| Compound | Symmetry | System | Method | Remark | Result | lab value |
|---|---|---|---|---|---|---|
| La2Al3In | Pmm2 | - | r²SCAN | - | formation enthalpy -0.5 eV atom⁻¹ | - |
| Si3C2Ge | I-4m2 | -3% biaxial strain in the (001) plane | GGA-PBEsol | - | a 3.155 Å; unit-cell parameter c 15.22 Å; density ρ 3.966 g/cm^3; ⟨dNN⟩ 1.960 Å; shortest Si nearest-neighbour distance 1.882 Å; maximum first-shell Si–neighbour separation r_max 1.903 Å | - |
| Lu2TaNbO8 | C2 | - | r²SCAN | - | formation enthalpy -3.5 eV atom⁻¹ | - |
| CaZrO3 | P3m1 | +2% biaxial strain in the (0001) plane, other dimensions held | GGA-PBE | - | E_strain 11.94 meV/atom; avg. in-plane stress (+ = tension) 7.048 GPa | - |
| Mo4Se3Te5 | Pm | -3% biaxial strain in the (001) plane, other dimensions held | HSE06@PBE | - | computed smallest direct gap 1.166 eV | - |
| Ca2HfZrO6 | Fm-3m | - | GGA-PBEsol | - | formation enthalpy -3.2 eV atom⁻¹ | - |
| Si3P4 | P31c | - | PET-OMat-S (machine-learned potential) | without LO-TO splitting | maximum zone-center phonon frequency (no LO-TO splitting) 513 cm⁻¹ | Si3P4 (P-43m): highest zone-centre phonon = 494 cm⁻¹ (nanostructure, infrared absorption) |
| TaNbCo6 | P4/mmm | - | LDA | - | softest optical mode frequency at q = 0 (negative if unstable) 139.8 cm⁻¹ | - |
| NbWTe4 | P-6m2 | +1% uniaxial strain along [1-100] | rev-vdW-DF2 | - | density of states N(E) averaged over approximately EF ± 0.2 eV 0.578 states/eV per atom; E_strain 0.717 meV/atom; uniaxial stress (tension positive) 1.005 GPa | - |
| HfWO4 | P21/c | -0.5% uniaxial strain along [010] | MACE-MPA-0 (machine-learned potential) | - | average volume per atom 13 A^3/atom | - |
| PtSi | P4/nmm | - | optB88-vdW | - | density of states N(E) averaged over approximately EF ± 0.2 eV 0.182 states/eV per atom; mean Fermi speed 7.271 10⁵ m/s; GH 67.86 GPa; modulus of elasticity (Hill average) 178.4 GPa; νH 0.315; vL (polycrystal) 4.540 km/s | - |
| CdZn4S3Se2 | R3m | - | PET-MAD-S 1.6 (machine-learned potential) | - | incompressibility 65 GPa | - |
| AuCu3-type YIn3 | Pm-3m | - | GGA-PBEsol | - | density of states N(E) averaged over approximately EF ± 0.2 eV 0.470 states/eV per atom; GH 30.44 GPa; modulus of elasticity (Hill average) 78.62 GPa; single-crystal elastic constant C11 100.5 GPa; single-crystal elastic constant C12 44.00 GPa; single-crystal elastic constant C44 31.98 GPa | - |
| Sr4PtO6 | R-3c | -2% uniaxial strain along [1-100] | GGA-PBEsol | - | average volume per atom 15 A^3/atom | unstrained Sr4PtO6 (R-3c): volume = 14.81 Å³/atom (diffraction) |
| PtNiSi | Amm2 | - | RPBE | - | formation enthalpy -0.6 eV atom⁻¹ | - |
| CoNiPAs | Pmm2 | at 16 GPa | r²SCAN | - | density of states N(E) averaged over approximately EF ± 0.2 eV 0.520 states/eV per atom | - |
| CdSnO3 | C2/m | +1.6% biaxial strain in the (100) plane | GGA-PBEsol | - | average electron effective mass 0.20 m_e | - |
| HfV2TiSi8 | Cm | - | PW91 | - | density of states N(E) averaged over approximately EF ± 0.4 eV 0.466 states/eV per atom | - |
| In2GaPAs2 | P3m1 | +3% uniaxial strain along [0001] | GGA-PBE | - | average volume per atom 27 A^3/atom | - |
| SnBi2Se2S | Imm2 | -0.5% uniaxial strain along [010] | PET-OMat-S (machine-learned potential) | - | average volume per atom 27 A^3/atom | - |
| YSc6InN8 | C2/m | - | PET-OMat-S (machine-learned potential) | - | incompressibility 184 GPa | - |
| orthorhombic GeS | Pnma | - | r2SCAN+rVV10 | - | computed smallest direct gap 1.349 eV | smallest direct gap = 1.7 eV (single crystal, 20 K, photoreflectance) |
| MgCdCuO3 | P3m1 | - | MACE-MPA-0 (machine-learned potential) | - | average volume per atom 13 A^3/atom | - |
| R8 Si | R-3 | -0.5% biaxial strain in the (0001) plane | GGA-PBEsol | without LO-TO splitting | maximum zone-center phonon frequency (no LO-TO splitting) 488 cm⁻¹ | unstrained Si (Fd-3m): highest zone-centre phonon = 520 cm⁻¹ (Raman scattering) |
| Bi4O4SeTe | C2/m | - | MACE-MPA-0 (machine-learned potential) | without LO-TO splitting | maximum zone-center phonon frequency (no LO-TO splitting) 412 cm⁻¹ | - |
| SrSnSe2 | P4/mmm | - | GGA-PBE | - | density ρ 5.095 g/cm^3; ⟨dNN⟩ 3.096 Å | - |
| Sn3N4 | I-43d | - | MACE-MPA-0 (machine-learned potential) | - | incompressibility 111 GPa | Sn3N4 (γ, spinel, Fd-3m): bulk modulus = 149 GPa (equation of state) |
| BeZnSeTe | P3m1 | - | GLLB-SC | - | average electron effective mass 0.56 m_e | - |
| TiSnO4 | Pnc2 | - | r²SCAN | - | a 5.062 Å; lattice parameter b 4.657 Å; unit-cell parameter c 5.676 Å; density ρ 5.723 g/cm^3; ⟨dNN⟩ 1.919 Å | - |
| WMo3N4 | P-6m2 | - | GGA-PBEsol | - | formation enthalpy -0.6 eV atom⁻¹ | - |
| Mo3Cr3Pb2 | R32 | - | GGA-PBE | doubtful: it includes the strain energy of another functional's geometry | formation enthalpy 0.6 eV atom⁻¹ | - |
| SiS2-type BeBr2 | - | -2.4% uniaxial strain along [001] | PBE+D3(BJ) | - | softest optical mode frequency at q = 0 (negative if unstable) 49.32 cm⁻¹; mean electronic dielectric constant ε∞ 3.144; static refractive index n(0) averaged over directions 1.773 | - |